## GdBO₃ (gadolinium borate) [Pnma]
DFT (PBE) results
magnetization M: 0.00 μ_B/atom
experiment: GdBO3 (C2/c): saturation moment per atom = 1.32 μB (powder, 2 K, magnetisation saturated in 9 T)

## ordered Rb₀.₂Li₀.₈Br [I4̄]
DFT (r2SCAN) results
magnetization M: 0.00 μ_B/atom

## Cs₂TiI₆ (cesium titanium iodide) [Fm3̄m]
rev-vdW-DF2 results
magnetization M: 0.00 μ_B/atom

## MnSn [P6₃/mmc]
DFT (PBE) results
magnetization M: 0.00 μ_B/atom

## AcOF [P4/nmm]
hybrid DFT (HSE06) results
magnetization M: 0.00 μ_B/atom

## CsLaTiO4 [P4/nmm]
hybrid DFT (HSE06) results
magnetization M: 0.00 μ_B/atom

## ZrVO₃(AsO₄) [R3]
DFT (r2SCAN) results
magnetization M: 0.00 μ_B/atom

## SrSiO3 [Pbcm]
r2SCAN+rVV10 results
magnetization M: 0.00 μ_B/atom

## Li₆Rh₃Si [P6̄m2]
DFT (PBE) results
magnetization M: 0.00 μ_B/atom

## CsK₂Ag₃Sb₂ [R3̄m]
DFT (r2SCAN) results
magnetization M: 0.00 μ_B/atom

## NaOsO3 [R-3c]
DFT (r2SCAN) results
magnetization M: 0.00 μ_B/atom

## RbWTe₃ [P6₃/mmc]
DFT (r2SCAN) results
magnetization M: 0.17 μ_B/atom

## alpha-sodium azide
r2SCAN+rVV10 results
magnetization M: 0.00 μ_B/atom

## NpSi₂ (neptunium disilicide) [I4₁/amd]
DFT (PBEsol) results
magnetization M: 0.00 μ_B/atom

## Cd2NiO2(BO3) [Pbam]
r2SCAN+U results
magnetization M: 0.00 μ_B/atom

## CoAsO₄ [P3₁21]
r2SCAN+U results
magnetization M: 0.00 μ_B/atom

## RhAs (rhodium monoarsenide) [F4̄3m]
r2SCAN+rVV10 results
magnetization M: 0.00 μ_B/atom

## SrCeN₂ [P4/mmm]
DFT (r2SCAN) results
magnetization M: 0.00 μ_B/atom

## Li₄Ba₃Ti₂N₆ [Pnnm]
r2SCANh results
magnetization M: 0.00 μ_B/atom

## Ti₄VAlTe₂ [I4/mcm]
DFT (r2SCAN) results
magnetization M: 0.00 μ_B/atom

## Rb₂MnF₅ [P4/mmm]
r2SCAN+U results
magnetization M: 0.00 μ_B/atom

## YBO₃ (yttrium borate) [Pnma]
DFT (r2SCAN) results
magnetization M: 0.00 μ_B/atom

## InGeTe₃ [R3̄]
r2SCAN+rVV10 results
magnetization M: 0.00 μ_B/atom

## VBeB₂ [Cmcm]
DFT (r2SCAN) results
magnetization M: 0.00 μ_B/atom